DFT results

HSE06+D3 run on C15 LuRh2 (Fd-3m) finished: lattice constant a = 7.305 Å; vs experiment: a = 7.412 Å (C15 Cu2Mg type)
r²SCANh run on awaruite (FeNi3) finished: lattice constant a = 3.527 Å; vs experiment: a = 3.552 Å (ordered Cu3Au type)
r²SCAN+rVV10 run on cotunnite (lead chloride) (Pnma) finished: lattice constant a = 7.565 Å, lattice constant b = 4.520 Å, lattice constant c = 9.050 Å; vs experiment: a = 7.608, b = 4.525, c = 9.03 Å (on the paper's own axes)
optB88-vdW run on L12 PdCu3 (Pm-3m) finished: lattice constant a = 3.718 Å; vs experiment: a = 3.722 Å (L1_2)
PBE run on In4(P2S6)3 (P21/c) finished: lattice constant a = 7.770 Å, lattice constant b = 10.695 Å, lattice constant c = 18.564 Å, cell angle β = 105.37 degrees
RPBE run on SnGeS3 (P21/c) (remark: it relaxed far from the starting structure) finished: lattice constant a = 9.148 Å, lattice constant b = 11.279 Å, lattice constant c = 7.020 Å, cell angle β = 103.19 degrees; vs experiment: b = 10.22, c = 6.873 Å (on the paper's own axes)
revPBE run on braunite Mn7SiO12 finished: lattice constant a = 9.609 Å, lattice constant c = 18.842 Å; vs experiment: a = 9.432, c = 18.703 Å (braunite, single crystal, X-ray diffraction)
revPBE+D3 run on thenardite (sodium sulfate) (Fddd) finished: lattice constant a = 5.888 Å, lattice constant b = 9.772 Å, lattice constant c = 12.376 Å; vs experiment: a = 5.86 Å (oF56, on the paper's own axes)
PBEsol run on CeIr2 (Fd-3m) finished: lattice constant a = 7.527 Å; vs experiment: a = 7.571 Å (C15 Cu2Mg type)
HSEsol run on K3B6O10Br (R3m) finished: lattice constant a = 10.044 Å, lattice constant c = 8.840 Å; vs experiment: a = 10.115, c = 8.859 Å (293 K, diffraction)
PBE0 run on boron carbide (B4C) (Cm) finished: lattice constant a = 8.730 Å, lattice constant b = 5.579 Å, lattice constant c = 5.030 Å, cell angle β = 118.82 degrees
HSE06 run on cubic boron arsenide finished: lattice constant a = 4.771 Å; vs experiment: a = 4.777 Å
PBEsol run on monoclinic lanthanum niobate finished: lattice constant a = 7.248 Å, lattice constant b = 11.421 Å, lattice constant c = 5.157 Å, cell angle β = 130.24 degrees; vs experiment: a = 7.358, b = 11.538, c = 5.213 Å (single crystal, single-crystal X-ray diffraction, on the paper's own axes)
HSE06+D3 run on Na2In2SiS6 (Cc) finished: lattice constant a = 12.015 Å, lattice constant b = 7.542 Å, lattice constant c = 12.053 Å, cell angle β = 109.05 degrees
r²SCAN+U run on perovskite potassium copper fluoride (I4/mcm) finished: lattice constant a = 5.825 Å, lattice constant c = 7.854 Å; vs experiment: a = 5.857, c = 7.849 Å
r²SCAN+rVV10 run on Pd2In3 intermetallic (P-3m1) finished: lattice constant a = 4.537 Å, lattice constant c = 5.516 Å; vs experiment: a = 4.53, c = 5.5 Å (D5_13 type)